TaAuBe (No. 62) | r2SCAN | formation energy -0.22 eV per atom
Pd₃Sn₂P (No. 36) | r2SCAN | formation energy -0.47 eV per atom
Zr₄C₃ (No. 12) | r2SCAN | formation energy -0.81 eV per atom
Mn₄FeGe (No. 8) | r2SCAN | formation energy -0.07 eV per atom
Mg3MoO6 (R3) | HSE06 | formation energy -2.45 eV per atom
Sc₄In₃Al (No. 123) | r2SCAN | formation energy -0.53 eV per atom
α-GeS | r2SCAN+D4 | formation energy -0.28 eV per atom; vs expt.: formation enthalpy -69 kJ/mol, or -0.358 eV/atom (298 K)
MoNiP₈ (No. 163) | r2SCAN | formation energy -0.31 eV per atom
Ta4Os (I4/m) | r2SCAN | formation energy -0.28 eV per atom
SrCuZn(PO4)2 (P-1) | r2SCAN | formation energy -2.33 eV per atom
Hg₈Zn₃MnTe₁₂ (No. 1) | r2SCAN+rVV10 | formation energy -0.28 eV per atom
TlCu₄Te₃ (No. 123) | r2SCAN | formation energy -0.11 eV per atom
LiAsO₃ (No. 161) | HSE06 | formation energy -1.46 eV per atom
Hf₃Pd₁₂Hg (No. 123) | r2SCAN | formation energy -0.74 eV per atom
AgHg₈Zn₃Se₁₂ (No. 1) | r2SCAN+rVV10 | formation energy -0.34 eV per atom
Hf8C3N2 (C2/m) | r2SCAN | formation energy -1.16 eV per atom
stannite Cu₂HgGeTe₄ | r2SCAN+rVV10 | formation energy -0.12 eV per atom
CrSI (No. 59) | r2SCAN | formation energy -0.87 eV per atom
EuRh₂B₂N (No. 139) | r2SCAN | formation energy -0.94 eV per atom
Mg4TeSe3 (Pmn21) | r2SCAN | formation energy -1.36 eV per atom
chalcopyrite AgGaS₂ (No. 122) | r2SCAN | formation energy -0.63 eV per atom; vs expt.: formation enthalpy -302.8 kJ/mol (298 K, EMF)
Hf₃Te₄ (No. 176) | r2SCAN+rVV10 | formation energy -0.87 eV per atom
CaCd7Zn8Te12Se4 (P1), no spin | HSEsol | formation energy -0.66 eV per atom
PbSe₃ (No. 11) | r2SCAN+rVV10 | formation energy -0.23 eV per atom
Ca₅CuO₆ (No. 12) | r2SCAN+U | formation energy -2.81 eV per atom
C15 HfCo₂ | r2SCAN | formation energy -0.28 eV per atom; vs expt.: formation enthalpy -118.2 kJ/mol (298 K, direct synthesis calorimetry)
KBa4Sb3O (I4/mcm) | r2SCAN+rVV10 | formation energy -1.58 eV per atom
Hg₄CdSe₄S (No. 119) | r2SCAN+rVV10 | formation energy -0.32 eV per atom
Pb₃Bi₂Se₆ (No. 166) | vdW-DF-cx | formation energy -0.47 eV per atom
Ba₂SrUO₆ (No. 14) | r2SCAN+rVV10 | formation energy -3.39 eV per atom; vs expt.: Ba2SrUO6 (perovskite type): formation enthalpy -3257.3 kJ/mol (298.15 K, solution calorimetry)
Ruddlesden-Popper Sr₂TiO₄ (No. 139) | r2SCAN | formation energy -3.36 eV per atom; vs expt.: formation enthalpy -2288 kJ/mol (298 K, Kubaschewski's thermochemical tables)
Y₄TeS₂ (No. 166) | r2SCAN | formation energy -1.73 eV per atom